First-principles data

WV$_2$MoO$_{10}$ in P$\bar{4}$ was studied in DFT (r2SCAN), where its highest spin moment of any atom equals 0.980 Bohr magnetons.

RhAl3 in P-6m2 was studied in LAK, where its density of states within about 0.2 eV of the Fermi energy equals 0.455 states/eV per atom.

V2TiMoO8 in Cmmm was studied in DFT (PBE), where its formation energy from the elements equals -2.40 eV atom⁻¹.

Within rev-vdW-DF2, BiTaTe4 in P-6m2 (-1.5% uniaxial strain along [11-20]) is found to have a mean atomic volume of 29.8 Å^3/atom.

Within DFT (PBEsol), Sc$_2$GaAlS$_6$ in R3 is found to have a bulk modulus B$_0$ of 86 GPa.

In$_3$Ga$_2$N$_5$ in R3m was studied in hybrid DFT (HSE06), where its calculated E$_g$ equals 0.90 eV.

Ti3V2N5 in Immm (-1.5% uniaxial strain along [100]) was studied in GFN1-xTB (tight binding), where its mean atomic volume equals 8.3 Å^3/atom.

Within DFT (r2SCAN), Sc$_3$PbB in Pm$\bar{3}$m (at 6 gigapascals) is found to have a cell parameter a of 4.580 Å, a density of 6.100 g/cc, a mean nearest-neighbor separation of 2.480 Å and an avg. NN distance at the Pb site (12 neighbors) of 3.238 Å. Experimentally, Sc3PbB (Pm-3m) at ambient pressure has a = 4.622 Å (diffraction).

Within DFT-LDA, 3R-MoSe$_2$ in R3m is found to have a calculated E$_g$ of 0.80 eV. In experiments on MoSe2 (3-layer polytype, R3m), the optical gap is 1.51 eV (nanostructure, 2 layers, photoluminescence).

L10 PdZn in P4/mmm (+1.6% strain applied along the [001] axis) was studied in DFT (r2SCAN) (remark: doubtful; without LO-TO splitting), where its highest-frequency Γ mode without LO–TO splitting equals 194 1/cm.

Within DFT (PBEsol), VMoB$_4$ in Pmmm is found to have a density of 6.420 g/cc, a mean nearest-neighbor separation of 1.927 Å, a cell parameter a of 3.023 Å, a unit-cell edge length b of 3.101 Å, a c of 5.245 Å and an avg. NN distance at the V site (12 neighbors) of 2.324 Å.

KCs3BrICl2 in P4/mmm (+1.5% shear strain between [001] and [100]) was studied in DFT (PBEsol), where its electron effective mass equals 0.40 m0.

AlInN2 in C2/m was studied in PET-OMAD-S (machine-learned potential), where its mean atomic volume equals 10.6 Å^3/atom.

Within rev-vdW-DF2, Cd$_2$Al$_2$O$_5$ in P$\bar{3}$m1 (at 4 gigapascals) is found to have a cell parameter a of 3.002 Å, a c of 12.46 Å, a density of 6.125 g/cc, a mean nearest-neighbor separation of 2.065 Å and an avg. NN distance at the Al site (3 neighbors) of 1.844 Å.

Ni$_6$InAs in P4/mmm (+1.2% (100) biaxial strain) was studied in WC, where its calculated E$_g$ equals 0.00 eV.

SnZrSe$_4$ in I$\bar{4}$ was studied in DFT (PBE), where its electron effective mass equals 0.72 m0.

SnCdTe$_2$ in R$\bar{3}$m (at 3 gigapascals) was studied in r2SCAN+D3(BJ), where its density of states within about 0.2 eV of the Fermi energy equals 0.236 states/eV per atom and its avg. Fermi velocity v$_F$ equals 6.816 10⁵ m/s.

TiS in P63/mmc was studied in DFT (PBE), where its density of states within about 0.2 eV of the Fermi energy equals 0.622 states/eV per atom and its avg. Fermi velocity v$_F$ equals 2.658 10⁵ m/s.

Hf$_4$S$_7$Se in P3m1 (-1.5% (0001) biaxial strain) was studied in PBE+D3(BJ), where its mean atomic volume equals 21.5 Å^3/atom.

BeCo$_2$O$_3$ in Imm2 (-3% (001) biaxial strain) was studied in DFT (PBE), where its highest spin moment of any atom equals 2.205 Bohr magnetons and its total energy per atom referenced to zero strain equals 7.927 meV per atom.

GaS in R$\bar{3}$m (+2.4% (0001) biaxial strain) was studied in SevenNet-0+D3(BJ) (machine-learned potential) (remark: without LO-TO splitting), where its highest-frequency Γ mode without LO–TO splitting equals 321 1/cm. When GaS (3R rhombohedral R-3m) is measured, the highest zone-centre phonon is 362 cm⁻¹ (film, Raman).

LiMg$_6$GaO$_8$ in P4/mmm (+2% [110] uniaxial strain, lateral dimensions fixed) was studied in DFT (PBE), where its total energy per atom referenced to zero strain equals 3.207 meV per atom and its uniaxial stress σ (positive in tension) equals 5.704 GPa.

Within r2SCAN+D3(BJ), spinel Si$_3$N$_4$ (-0.8% (110) biaxial strain) is found to have an electron effective mass of 0.38 m0. Measurements on Si3N4 (amorphous) find an electron mass of 0.5 m_e (film, approximate value).

AgAlO2 in P63/mmc was studied in DFT (PBEsol), where its calculated direct band gap equals 2.637 eV.